Computed values

ordered In0.5Ga0.25Al0.25P (space group P-4m2, #115) by GLLB-SC → electron band mass 0.16 m_0
ordered Ga0.5Al1.5O3 (space group R3, #146), (11-20) in-plane biaxial strain of +1.5% by PBEsol → a 4.875 Å, c-axis lattice parameter 13.32 Å, ρ 4.538 g/cm³, mean NN distance 1.878 Å, distance from aluminum to the closest atom in its first coordination shell 1.864 Å, largest Al–ligand distance in the first coordination shell 2.018 Å
NbS3SeTi (space group P3m1, #156) by optB88-vdW → volume 20.5 Å³/atom
MgS (space group P63mc, #186) by WC → hole effective mass mh* harmonically averaged over directions 0.734 m_0
CdSe (space group P3121, #152), lattice parameters set to HgSe values by PBEsol → mean NN distance 2.649 Å, average nearest-neighbor distance at the 2-coordinate Cd site 2.649 Å
LuO3Y (space group P3m1, #156), (0001) in-plane biaxial strain of -1.5% by PBE (remark: without LO-TO splitting) → highest Γ-point phonon frequency 520 cm^-1
La5O9Y (space group R3, #146) by WC → ΔEf -3.59 eV/atom
Al2LaO6Y (space group P4/mmm, #123) by HSE06@PBE → calculated Eg 4.93 eV
rock-salt CNb by r2SCAN → average DOS within approximately ±0.2 eV of the Fermi level 0.351 states/eV per atom, avg. Fermi velocity vF 8.440 10⁵ m/s
ordered Sn0.25Ge0.25Si0.5O2 (space group Imm2, #44), (001) in-plane biaxial strain of -1% by SevenNet-l3i5 (machine-learned potential) → volume 9.4 Å³/atom
β-brass (CuZn) (space group Pm-3m, #221) by LDA → average DOS within approximately ±0.2 eV of the Fermi level 0.244 states/eV per atom, avg. Fermi velocity vF 13.58 10⁵ m/s
α-quartz-type CO2, 2.5 GPa by PBE → volume 7.3 Å³/atom; vs experimental value: CO2 (Pa-3) at ambient pressure: volume 14.82 Å³/atom (150 K, diffraction)
trigonal Se, (0001) in-plane biaxial strain of -1% by r²SCAN+D3(BJ) → c-axis lattice parameter 5.044 Å, ρ 4.931 g/cm³, mean NN distance 2.387 Å, distance from selenium to the closest atom in its first coordination shell 2.387 Å, largest Se–ligand distance in the first coordination shell 2.387 Å, strain along the (0001) plane normal 0.458 %; vs experimental value: unstrained Se (gray, P3121): a = 4.36, c = 4.95 Å (298 K); unstrained Se (trigonal gray, P3121): density 4.8088 g/cm³ (X-ray density)
GeSnO2 (space group P4/nmm) by rev-vdW-DF2 → ρ 5.740 g/cm³, mean NN distance 2.143 Å, a 3.729 Å, c-axis lattice parameter 9.290 Å, average nearest-neighbor distance at the 4-coordinate Ge site 2.118 Å
Ca2FeNbO6 (space group P4/mmm) by MACE-MPA-0 (machine-learned potential) → softest optical mode frequency at q = 0 (negative if unstable) -94.62 cm^-1
BCCo (space group P-6m2, #187) by r2SCAN → average DOS within approximately ±0.2 eV of the Fermi level 0.440 states/eV per atom, avg. Fermi velocity vF 2.909 10⁵ m/s, spin polarisation of the electronic states near the Fermi level -82.14 %, largest local spin magnetic moment μ_spin 1.800 μB
CaCdCl4, two-dimensional structure, uniaxial strain of -3% in the sheet plane, transverse to the shortest primitive vector by HSE06 → calculated Eg 5.53 eV
Ca2BiNbO6 (space group P4/mmm) by revPBE (remark: doubtful) → average DOS within approximately ±0.2 eV of the Fermi level 0.121 states/eV per atom
LaMn3Si2 (space group P6/mmm, #191), nonmagnetic calculation by PBEsol → a 5.197 Å, c-axis lattice parameter 3.731 Å, ρ 6.848 g/cm³, mean NN distance 2.495 Å
HfN4NbTa2 (space group P2/m, #10) by LDA (remark: doubtful: it includes the strain energy of another functional's geometry) → ΔEf -1.57 eV/atom
ordered PbS0.5Se0.5, two-dimensional structure, biaxial strain ε∥ = +1.5% by PBE0@PBE → calculated direct gap Eg,dir 2.419 eV
Ca2Fe3O8Y (space group P4/mmm, #123) by r2SCAN → net spin moment 0.00 μB per atom
Ba3O9Ti2Zr (space group Cmmm, #65), +3% [100] uniaxial strain by rigid-ion Morse (force field) → volume 13.7 Å³/atom
LaO8Ta2Y (space group C2, #5) by SevenNet-l3i5+D3(BJ) (machine-learned potential) → volume 13.1 Å³/atom
ordered Ga0.5Al0.5N (space group Pmc21, #26), -3% [010] uniaxial strain by CHGNet 0.3.0 (machine-learned potential) → E(ε) − E(0) 5.854 meV/atom, applied uniaxial stress (σ > 0 for tension) -5.351 GPa
MoNbS3Se (space group P3m1, #156) by PBE → average DOS within approximately ±0.2 eV of the Fermi level 0.453 states/eV per atom
NbSi4Ta2Ti (space group Pmm2, #25) by PET-OMAD-S (machine-learned potential) → volume 15.4 Å³/atom
AsBInN (space group Cm, #8) by rev-vdW-DF2 (remark: doubtful: it includes the strain energy of another functional's geometry) → ΔEf 0.37 eV/atom
ordered RuGe0.25Si0.75 (space group R3, #146) by PET-OMat-S (machine-learned potential) → bulk modulus B0 187 GPa
As2BaCoCu (space group I-4m2, #119), (001) in-plane biaxial strain of -3% by PBE → average DOS within approximately ±0.2 eV of the Fermi level 0.859 states/eV per atom, spin polarisation of the electronic states near the Fermi level -18.59 %, largest local spin magnetic moment μ_spin 0.599 μB, E(ε) − E(0) 9.138 meV/atom, mean biaxial stress (tension positive) -2.169 GPa
Hg4SSeTe2 (space group P3m1) by r2SCAN → ρ 7.652 g/cm³, mean NN distance 2.699 Å, a 4.473 Å, c-axis lattice parameter 14.64 Å, average nearest-neighbor distance at the 4-coordinate Hg site 2.744 Å
AsCd2Cl (space group R-3m, #166) by rSCAN → average DOS within approximately ±0.2 eV of the Fermi level 0.180 states/eV per atom, avg. Fermi velocity vF 5.231 10⁵ m/s